Computed values

Al7As5Sb2 [I-4m2, tetragonal] was studied in PBEsol, where its vt (polycrystal) equals 3.026 km/s and its elastic Debye temperature θD equals 345.0 K.
Within optB88-vdW, ordered Mg0.2Hg0.2Zn0.6S [R3m, rhombohedral] is found to have a V/N of 22 A^3/atom.
ordered Sc0.75In0.25N [Pmmm, orthorhombic] (-2.4% biaxial strain in the (010) plane) was studied in PBEsol (remark: without LO-TO splitting), where its maximum zone-center phonon frequency (no LO-TO splitting) equals 650 cm^-1.
LaO6PtSb [P312, trigonal] was studied in r2SCAN, where its a-axis length equals 5.273 Å, its c-axis lattice parameter equals 5.214 Å, its ρ_calc equals 7.296 g/cm^3 and its mean nearest-neighbour (NN) spacing equals 2.050 Å.
Within PET-MAD-S 1.6 (machine-learned potential), B3 beryllium sulphide is found to have a longitudinal sound velocity vl (polycrystalline) of 8.838 km/s, a vt (polycrystal) of 5.322 km/s and an elastic Debye temperature θD of 719.6 K.
Within LDA, GaAlNP [Cc] is found to have a V/N of 15 A^3/atom.
HfIn2Pt2 [C2/m, monoclinic] was studied in vdW-DF2, where its density of states within about 0.4 eV of the Fermi energy equals 0.408 states/eV per atom.
Within PBEsol, GaIn2La3 [P-3m1, trigonal] is found to have an a-axis length of 5.420 Å, a c-axis lattice parameter of 6.660 Å, a ρ_calc of 7.018 g/cm^3 and a mean nearest-neighbour (NN) spacing of 3.290 Å.
Within LDA, IrNb6Pt [Pm-3, cubic] is found to have a density of states within about 0.4 eV of the Fermi energy of 0.890 states/eV per atom and a formation energy referenced to the Pm-3n phases of Nb3Pt and Nb3Ir of -3.570 meV/atom.
Within r2SCAN+D3(BJ), SiC (silicon carbide) [Cmmm, orthorhombic] (at 9 GPa) (remark: doubtful: the k-mesh, or the interpolation on it, may be too coarse; without LO-TO splitting) is found to have a maximum zone-center phonon frequency (no LO-TO splitting) of 1475 cm^-1. Experimentally, SiC (3-layer polytype, F-43m) at ambient pressure has a highest zone-centre phonon of 795 cm⁻¹ (Raman).
CaLa2Ir [R3m] (at 2 GPa) was studied in r2SCAN, where its V/N equals 35 A^3/atom.
Within HSE06, Ag3In2Ni [Pm, monoclinic] (on the lattice of AuAg3In2) is found to have a theoretical energy band gap of 0.0 eV.